Simulation summary

Hf1 Mo2 Ta1 W4 [P-4m2, No. 115]
functional: r²SCAN
theoretical electronic band gap: 0.0 eV

CrSbF6 [R-3]
functional: r²SCAN+rVV10
theoretical electronic band gap: 2.7 eV

CdTiN2 [R-3m], on the lattice of CdHfN2
functional: HSE
theoretical electronic band gap: 1.7 eV

Ag1 Mg4 Rh1 [P4/mmm, No. 123], under an applied pressure of 3 GPa
functional: LAK
theoretical electronic band gap: 0.0 eV

BaCrNiAs2 [I-4m2]
functional: vdW-DF-cx
theoretical electronic band gap: 0.0 eV

Cd7 S4 Se2 Te1 [Cm, No. 8]
functional: r²SCAN+SOC
theoretical electronic band gap: 0.8 eV

Ag1 N1 Sr6 [C2/m, No. 12]
functional: optB86b-vdW
theoretical electronic band gap: 0.0 eV

O2 S1 Y2 [P-3m1, No. 164], with the lattice vectors of Bi2O2S
functional: HSE
theoretical electronic band gap: 3.9 eV
experiment: unstrained O2 S1 Y2 (P-3m1): band gap = 4.8 eV

Ba3 La1 O9 Y3 [R3, No. 146]
functional: r²SCAN+D3(BJ)
theoretical electronic band gap: 4.1 eV

ordered In1.25Ga0.25Al0.5O3 [P1, No. 1], (100) in-plane biaxial strain of +1%
functional: DD-r²SCANH
theoretical electronic band gap: 4.5 eV

Al1 N3 Sc1 Y1 [P3m1, No. 156], [1-100] axis strained uniaxially by -0.8%
functional: HSE
theoretical electronic band gap: 1.3 eV

SrCd2O3 [Immm], on the lattice of SrZn2O3
functional: HSE03
theoretical electronic band gap: 1.2 eV

zircon-type ScVO4 [I41/amd]
functional: r²SCANh
theoretical electronic band gap: 3.8 eV
experiment: optical gap = 3.49 eV (77 K, lowest band of the luminescence excitation spectrum)

rocksaline MgMoN2
functional: HSE
theoretical electronic band gap: 1.2 eV

Ga1 O12 Sc6 Y1 [R-3, No. 148]
functional: HSE
theoretical electronic band gap: 6.1 eV

Al2 In1 N3 [I-4m2, No. 119], (001) in-plane biaxial strain of +1%
functional: revPBE0
theoretical electronic band gap: 3.7 eV

ordered TaCuSiAs0.5P0.5 [P4mm, No. 99], with the lattice vectors of Zr2Cu2Si2AsP
functional: DFT-LDA
theoretical electronic band gap: 0.0 eV

Ag2 F6 K1 Rh1 [R-3, No. 148], with the lattice vectors of RbAg2RhF6
functional: HSE
theoretical electronic band gap: 3.8 eV

As3 Ga2 In5 Sb4 [R3m, No. 160]
functional: optB86b-vdW
theoretical electronic band gap: 0.0 eV

Cu1 W1 [P63/mmc, No. 194], with the lattice vectors of NbCu
functional: HSE
theoretical electronic band gap: 0.0 eV

Ir1 P1 S1 [P213, No. 198], [001] axis strained uniaxially by +3.6%
functional: evGW0@r²SCAN
theoretical electronic band gap: 2.3 eV

FeB2 [P63/mmc]
functional: HSEsol
theoretical electronic band gap: 0.0 eV

ordered Ba0.5Sr0.5CO3 [P21/m, No. 11]
functional: AM05
theoretical electronic band gap: 4.7 eV

AgInTe2 [I-42d], +0.75% uniaxial strain along [110]
functional: r²SCAN+rVV10
theoretical electronic band gap: 0.5 eV
experiment: unstrained AgInTe2 (I-42d): band gap = 1.04 eV

Au2 Ge1 Te3 [Imm2, No. 44]
functional: DFT-LDA
theoretical electronic band gap: 0.0 eV

Ga1 Hg1 Ir1 Rh1 [F-43m, No. 216]
functional: r²SCAN
theoretical electronic band gap: 0.0 eV

S1 Sc2 [P4/nmm, No. 129]
functional: HSE
theoretical electronic band gap: 0.0 eV

As2 B5 N3 [Amm2, No. 38]
functional: r²SCAN
theoretical electronic band gap: 0.0 eV

Al1 Pd1 Ti1 [P63/mmc, No. 194], (0001) in-plane biaxial strain of +2%
functional: r²SCAN+SOC
theoretical electronic band gap: 0.0 eV

ordered Ga0.25Al0.75P0.25As0.75 [Amm2, No. 38], (001) in-plane biaxial strain of +3%
functional: M05-2X
theoretical electronic band gap: 3.7 eV

Cu3 Sc2 Zn1 [P-3m1, No. 164], with the lattice vectors of Sc2Ir3Zn
functional: HSE
theoretical electronic band gap: 0.0 eV

B2 N1 P1 [P-4m2, No. 115], under an applied pressure of 4 GPa
functional: HSE
theoretical electronic band gap: 1.4 eV